Formula & Symmetry & Case & Theory & Remark & Result & observed \\
\hline
trigonal Cl$_6$CuInTi & No. 149 & - & PBEsol & - & volume 24.9 Å³ per atom & - \\
NiCu6 & C2/m & -0.75% uniaxial strain along [010] & SevenNet-l3i5 (machine-learned potential) & - & energy relative to the unstrained cell 0.258 meV/atom; uniaxial stress, positive in tension -0.948 GPa & - \\
monoclinic Ge$_3$Se$_8$Sr$_2$ & No. 12 & at 2 GPa & PBEsol & - & volume 25.2 Å³ per atom & - \\
bcc Nb & - & - & HSE06 & - & density of states within about 0.2 eV of the Fermi level 1.246 states/eV per atom; mean Fermi velocity 6.732 10⁵ m/s & - \\
tetragonal Nb$_5$Se$_4$ & No. 87 & at the lattice parameters of Hf$_5$Se$_4$ & r2SCAN & - & calculated band gap 0.00 eV & unstrained Nb5Se4 (I4/m): band gap = 0 eV (a metal, no gap) \\
GaAlIn₂Se₄ & No. 1 & - & r2SCAN & - & hole mass (harmonic mean over directions) 0.306 m_e & - \\
tetragonal CoNbSe$_2$ & No. 115 & under biaxial strain of +3.6% in the (001) plane & r2SCAN+rVV10 & - & density of states within about 0.2 eV of the Fermi level 0.550 states/eV per atom; mean Fermi velocity 2.371 10⁵ m/s; spin polarisation near the Fermi level -1.51 %; largest spin moment on one atom 1.491 μB; orbital moment of the most magnetic element 0.053 μB; energy relative to the unstrained cell 22.28 meV/atom & - \\
tetragonal AlFe$_3$ & No. 139 & under biaxial strain of -3% in the (001) plane & vdW-DF-cx & - & density of states within about 0.2 eV of the Fermi level 0.964 states/eV per atom; spin polarisation near the Fermi level -43.84 %; largest spin moment on one atom 2.297 μB & unstrained AlFe3 (D03, Fm-3m): ordered moment = 2.14 μB (for Fe, the other Fe site, not Fe1) \\
cubic PbSnW$_6$ & No. 200 & - & WC & - & calculated band gap 0.00 eV & - \\
scheelite-type MoO$_4$Sr & No. 88 & - & GLLB-SC & - & calculated smallest direct gap 6.189 eV & - \\
triclinic Mo$_2$NiW$_2$ & No. 1 & - & PET-OMat-S (machine-learned potential) & - & lowest optical phonon at the zone centre (negative if imaginary) 109.3 cm⁻¹ & - \\
triclinic C$_{27}$H$_{20}$OSe$_2$ & No. 2 & - & r2SCAN+D3(BJ) & doubtful: the cell isn't fully relaxed & hole mass (harmonic mean over directions) 4.602 m_e & - \\
CsKNa2Zn4P4 & I4mm & - & r2SCAN & - & volume 23.2 Å³ per atom & - \\
orthorhombic Ge$_2$Si$_3$ & No. 74 & under biaxial strain of +2% in the (010) plane & HSE06 & - & calculated band gap 0.92 eV & - \\
rhombohedral LuMg$_2$O$_6$W & No. 146 & - & r2SCAN & - & density of states within about 0.2 eV of the Fermi level 0.774 states/eV per atom & - \\
tetragonal Co$_2$Ge$_3$Zr & No. 139 & under biaxial strain of -1% in the (001) plane & r2SCAN & - & strain normal to the (001) plane 0.736 % & - \\
orthorhombic N$_2$NbTa & No. 25 & Pmm2 ordering, 25% unlike pairs & HSE06 & doubtful: it includes the strain energy of another functional's geometry & formation energy -1.34 eV per atom & - \\
monoclinic Co$_4$CuNiPt$_4$ & No. 8 & at 1.5 GPa & MACE-MPA-0 (machine-learned potential) & - & volume 13.1 Å³ per atom & - \\
γ-GaSe & - & - & rev-vdW-DF2 & - & volume 24.9 Å³ per atom & GaSe (P63/mmc): volume = 24.13 Å³/atom (diffraction) \\
orthorhombic Ir$_5$Ni & No. 65 & under biaxial strain of +2% in the (001) plane & LDA & - & calculated band gap 0.00 eV & - \\
orthorhombic C$_2$V$_3$ & No. 63 & - & HISS & - & volume 9.3 Å³ per atom & - \\
RuPd3Ni2Si3 & Amm2 & - & PBEsol & - & lowest optical phonon at the zone centre (negative if imaginary) 89.86 cm⁻¹ & - \\
In2WO6 & I-42m & - & r2SCAN0 & - & calculated smallest direct gap 5.050 eV & - \\
monoclinic CdGaN$_3$Si & No. 9 & - & PBEsol & - & mean electron effective mass 0.26 electron masses & - \\
CSe2 & Cmce & at 6 GPa & HLE17 & - & calculated smallest direct gap 1.516 eV & - \\
rhombohedral ClIMg$_4$P$_2$ & No. 166 & - & PET-MAD-S 1.6 (machine-learned potential) & - & volume 21.8 Å³ per atom & - \\
rhombohedral Al$_2$In$_2$P$_3$Sb & No. 160 & - & OFR2 & doubtful: it includes the strain energy of another functional's geometry & formation energy -0.33 eV per atom & - \\
trigonal S$_7$Sn$_5$ & No. 164 & under biaxial strain of +1.6% in the (0001) plane & r2SCAN+rVV10 & - & strain normal to the (0001) plane -1.928 % & - \\
rhombohedral Cd$_3$HgSe$_2$Te$_2$ & No. 160 & at the lattice parameters of HgZn$_3$Se$_2$Te$_2$ & r2SCAN & - & calculated smallest direct gap 0.416 eV & - \\
SrMgO4 & C2 & +0.5% biaxial strain in the (100) plane & RS-DDH & - & onset of strong absorption (10 per μm) 6.626 eV; reflectance at 589 nm 6.430 %; refractive index at 589 nm 1.679; extinction coefficient at 589 nm 0.000; refractive index at 193 nm 2.048; extinction coefficient at 193 nm 0.008 & - \\
cubic Cs$_2$F$_6$Pb & No. 225 & - & SevenNet-l3i5 (machine-learned potential) & - & volume 23.3 Å³ per atom & - \\
TiCo2NiSi5 & P3m1 & - & MS2 & doubtful: it includes the strain energy of another functional's geometry & formation energy -0.35 eV per atom & - \\